Computed values

At the optB86b-vdW level, Bi substituting for Mo (site 2 of 3) in a sheet of TaMo3Se8 (1 in 9) shows a density of electronic states g(E) within roughly 0.4 eV on either side of the Fermi level of 0.396 states/eV per atom.
According to DFT-LDA, CuN2P (space group I-42d, #122) has a formation energy of -0.45 eV per atom.
At the r²SCAN+rVV10 level, a (010) slab of Ge2NiPt (space group P2_1/m, #11) (7.3 Å film) shows a density of electronic states g(E) within roughly 0.2 eV on either side of the Fermi level of 0.497 states/eV per atom.
At the r2SCAN meta-GGA level, a (001) slab of Ga4Ru3 (space group C2/m, #12) (14.3 Å film) (remark: doubtful: it includes the strain energy of another functional's geometry) shows a surface formation energy of 1.49 J/m2.
At the PBE+D4 level, the (10-10) surface of wurtzite CdSe (space group P63mc) (11.2 Å film) shows an ionisation energy of 5.66 eV. Measurements on CdSe (P63mc) find an ionisation energy of 6.62 eV (photoemission).
According to DFT (PBE), a (001) slab of BFe (space group Cmcm, #63) (7.4 Å film) has an electron work function of 4.79 eV. As measured, BFe (Pnma) has a work function of 3.6 eV.
According to r2SCAN meta-GGA, A15 Nb3Si (space group Pm-3n) has a bulk modulus K of 190 GPa.
At the DFT-LDA level, a (010) slab of CrB-type NiZr (10.0 Å film) shows a computed band gap Eg of 0.00 eV. In the lab, bulk NiZr (CrB type, Cmcm) shows a band gap of 0 eV (a metal, no gap).
According to DFT (PBE), the (10-10) surface of CoCuSn2 (space group P-3m1) (3.4 Å film) (remark: doubtful) has a density of electronic states g(E) within roughly 0.2 eV on either side of the Fermi level of 1.036 states/eV per atom.
According to r²SCAN+D3(BJ), titanium-site niobium (NbTi) in ordered Hf0.5Ti0.5S2 (space group P-3m1, #164) (1 in 4) has an energy of substitution of 1.08 eV.
According to r2SCAN meta-GGA, a nanosheet of GaSe has an average nearest-neighbour interatomic distance of 2.442 Å, a thickness excluding van der Waals radii of 5.215 Å, a cell parameter a of 3.770 Å, a unit cell dimension b of 22.24 Å and a mean separation ⟨d⟩ between selenium and its 3 closest neighbors of 2.471 Å.
According to HSE06@PBE, the (10-10) surface of MgS (space group P63mc) (3.5 Å film) has a computed lowest direct bandgap of 2.078 eV.
According to HSE06@PBE, a (11-20) slab of ordered CdSe0.5Te0.5 (space group P3m1, #156) (4.4 Å film) has a computed lowest direct bandgap of 2.934 eV.
According to DFT (PBE), B20 NiSi (space group P2_13, #198) (remark: doubtful: it includes the strain energy of another functional's geometry) has a formation energy of -0.40 eV per atom. Measurements on NiSi (Pnma) find a formation enthalpy of -20.5 kcal/mol (298 K, listed as formation energy).
According to SCAN, Al4As2PSb (space group Pm, #6) has a volume per atom of 23.7 A^3/atom.
According to DFT (PBE), the (11-20) surface of AlWCN (space group P3m1) (6.2 Å film) has an electron work function of 4.25 eV.